Calculated properties

formula, symmetry, system, method, result, experiment
BeCdHg4Zn2Te8, Cm, at 4 GPa, HSE06 hybrid DFT, calculated minimum vertical band gap 0.977 eV, -
α-alane (AlH3), -, pressurized to 15 GPa, HSE06@PBE, calculated minimum vertical band gap 4.735 eV, "AlH3 (R-3c) at ambient pressure: optical gap 3.72 eV (powder, UV-vis diffuse reflectance absorption edge)"
InAl5As3P3, "P3m1, #156", "-2.25% [11-20] uniaxial strain, lateral dimensions fixed", HSE06 hybrid DFT, calculated minimum vertical band gap 1.994 eV; directional harmonic mean hole mass ⟨1/mh*⟩⁻¹ 0.316 m0; E(ε) − E(0) 5.389 meV atom⁻¹; σ_uniaxial (tensile > 0) -3.445 GPa, -
C10H7N3, P-1, -, r²SCAN+rVV10, calculated minimum vertical band gap 2.408 eV, -